DFT results

PET-OMat-S (machine-learned potential) run on GaAlSbBi in P3m1, #156, biaxial ε_∥ = +0.75%, (0001) plane (remark: without LO-TO splitting) finished: highest phonon wavenumber at q = 0 (without LO–TO splitting) = 291 cm⁻¹
PBEsol run on MgZn3S4 in P3m1, +2% biaxial strain in the (0001) plane finished: computed smallest direct gap = 2.148 eV; vs lab value: Zn0.75Mg0.25S (alloy, P63mc): band gap 3.95 eV (film, 300 K, optical transmission)
LAK run on ZrNb₂MoN₄ in P2/m, #10, lattice parameters set to TiNb₂MoN₄ values finished: computed E_gap = 0.00 eV
revPBE run on ScAlO₃ in I4/mcm, #140 finished: computed smallest direct gap = 2.826 eV
LDA run on NiPt in P6̄m2, #187 finished: total magnetic moment per atom = 0.52 μ_B/atom; vs lab value: Ni0.5Pt0.5 (alloy, Fm-3m): saturation moment per atom 0.22 μB (average moment per atom)
r2SCAN run on Ba2ZrPbO6 in I4/m, +1.6% biaxial strain in the (001) plane finished: electron effective mass m* = 0.37 m0
PBEsol run on Mn₆SnGeC₂ in P4/mmm, #123, biaxial ε_∥ = -1.5%, (001) plane finished: relative change in the (001) interplanar spacing = 0.786 %
PBEsol run on Ti₂SiGe in Pmmm, #47, -3% [001] uniaxial strain finished: mean atomic volume = 14.7 Å³/atom
r2SCAN+D3(BJ)-ATM run on TiSnTe₄ in P2/m, #10, +2% [010] uniaxial strain finished: density of states within about 0.2 eV of the Fermi energy = 0.407 states/eV per atom, E(ε) − E(0) = 2.710 meV atom⁻¹, uniaxial tensile stress (negative in compression) = 1.268 GPa
TASK run on MoSTe in R3m, #160, P = 1 GPa finished: electron effective mass m* = 0.54 m0
PBEsol run on PtMn in R-3m (remark: not the ground state; doubtful) finished: E_form = -0.05 eV per atom
PBE run on MgZnO₂ in R3m, #160, biaxial ε_∥ = -1.6%, (0001) plane finished: a-axis length = 3.218 angstrom, lattice parameter c = 16.08 angstrom, crystal density = 4.202 g cm⁻³, mean distance to the closest neighbouring atom = 1.978 angstrom, distance from oxygen to the closest atom in its first coordination shell = 1.967 angstrom, maximum distance from O to its first-shell neighbors = 1.998 angstrom
vdW-DF-C09 run on 1T-HfS₂ finished: elastic stiffness coefficient c33 = 53.37 GPa, elastic stiffness coefficient c44 = 16.45 GPa, Hill-averaged Poisson ratio = 0.209
LDA run on Sb₄S₃SeTe₂, 2D form, ε = +4% along the shortest lattice translation, zero transverse strain (remark: doubtful) finished: EA = 4.98 eV
PBEsol run on B2 CoFe in Pm3̄m, #221 finished: density of states within about 0.2 eV of the Fermi energy = 0.720 states/eV per atom, avg. Fermi velocity v_F = 3.867 10⁵ m/s, spin polarisation in the vicinity of the Fermi level = -56.95 %, highest spin moment of any atom = 2.742 Bohr magnetons; vs lab value: ordered moment 2.9 μB (for Fe)
GFN1-xTB (tight binding) run on TiMo₃S₈ in P6̄m2, #187, biaxial ε_∥ = -3%, (0001) plane (remark: doubtful: it relaxed to a cell whose proportions differ from the given one's by over 8%) finished: mean atomic volume = 16.9 Å³/atom